1. CrNi2O6Ti in R3: r²SCAN density 5.37 g/cm³, energy above competing phases 22 meV/atom, cohesive energy 5.56 eV/atom
2. H2PdRb2 in I4/mmm: r²SCAN energy of formation -0.29 eV/atom
3. CrNaO6Si2 in C2/c: GGA-PBE energy of formation -2.45 eV/atom
4. CuS3ScSr in Cmcm: HSEsol calculated band gap 1.79 eV; vs experiment: band gap 2.24 eV (powder, diffuse reflectance)
5. Mn2Pd7Pt2Ru in Cmmm: r²SCAN net moment 1.15 μB/atom
6. GdAlB4 in Cmmm: r²SCAN shear modulus 158.9 GPa, Young's modulus 368 GPa
7. B2C4Sr in Cmcm: r²SCAN energy of formation -0.30 eV/atom
8. LiGaSi2O6 in Ibam: r²SCAN net moment 0.00 μB/atom
9. LaN2Y in R-3m: r²SCAN density 6.40 g/cm³, energy above competing phases 43 meV/atom, cohesive energy 6.10 eV/atom
10. OsW in P-6m2: GGA-PBE net moment 0.00 μB/atom
11. CoO4Tc in C2/m: r2SCAN+U density 5.85 g/cm³, energy above competing phases 41 meV/atom
12. Cs2O11P4 in C2: r²SCAN volume 18.1 Å³/atom
13. CrLi3Sb2 in I-42d: GGA-PBE volume 22.2 Å³/atom
14. Cl9Cs3Mo2 in P-3m1: r2SCAN+U+rVV10 energy of formation -1.79 eV/atom
15. Cs2KP in P63/mmc: DD-RSH-CAM with spin-orbit coupling calculated band gap 1.07 eV
16. lithium tungstate(IV): an optimally tuned hybrid (PBE-based) tuned share of exact exchange at short range 24.7 %, spread of the Wannier function that it's tuned on 1.08 Å²
17. scheelite-type AgTcO4 in I41/a: r2SCAN+rVV10 volume 13.1 Å³/atom; vs experiment: volume 13.84 Å³/atom (100 K, diffraction)
18. AuInLa in P63/mmc, no spin: GGA-PBE energy of formation -0.70 eV/atom
19. Mn3As2 in P-3m1: r2SCAN+U largest atomic moment 4.52 μB, magnetisation 0.00 T, lead of parallel spins over the best other order -225.4 meV per magnetic atom; vs experiment: Mn3As2 (C2/m): ordered moment 4.48 μB (for Mn, give or take 0.13, the largest of four Mn sites, at 3 K, by neutron diffraction, on a powder), net moment 0.198 μB/atom (in a field of 10 kOe, at a low temperature, by magnetometry, on a powder)
20. NaInP2 in P21: HSE calculated band gap 1.19 eV
21. Gd2HfN4U in R3m: r²SCAN volume 14.1 Å³/atom
22. FMn2Sb in P4/mmm: r2SCAN+rVV10 energy of formation -1.03 eV/atom
23. Ra2YTaO6 in Fm-3m: TASK calculated excess of the least direct gap over the band gap in TASK 0.01 eV
24. MnNiS2 in P63mc: r²SCAN energy of formation -0.78 eV/atom
25. potassium carbonate in Pmmn, temperature: 1200: PET-MAD, by classical dynamics at 300 K linear thermal expansion at 300 K in dynamics under a universal potential 32.3 10⁻⁶/K
26. Ba3In2Sn2 in P42/mnm: r²SCAN density 5.35 g/cm³, energy above competing phases 58 meV/atom, cohesive energy 3.20 eV/atom, states at Fermi level 0.58 per eV per atom
27. Cr2O8RuTl in C2/m: r²SCAN density 4.82 g/cm³, energy above competing phases 22 meV/atom, cohesive energy 4.77 eV/atom
28. Cr2LiO4 in P21/c: PBE+U volume 9.8 Å³/atom
29. BiTe3Y in P21/m: r2SCAN+rVV10 net moment 0.00 μB/atom
30. Na4SSe in P4/mmm: r²SCAN net moment 0.00 μB/atom
31. rhombohedral Co17Th2: r²SCAN largest atomic moment 1.91 μB, magnetisation 1.27 T, size of the spin polarisation at Fermi level 69 %, lead of parallel spins over the best other order 96 meV per magnetic atom; vs experiment: saturation moment per atom 1.27 μB (Th2Zn17 type, 0 K)
32. F6NiTc in I4/m: r2SCAN+U lead of parallel spins with both orders on one structure 1.5 meV per magnetic atom, change of the lead of parallel spins for each 1% more volume 0.93 meV per magnetic atom, excess volume of parallel spins over the opposed order 0.46 %, size of the moments with parallel spins over that in the opposed order 1.01, size of the change in the lead of parallel spins for 1% more volume 0.93 meV per magnetic atom, size of the change of volume that would bring the two orders level 1.6 %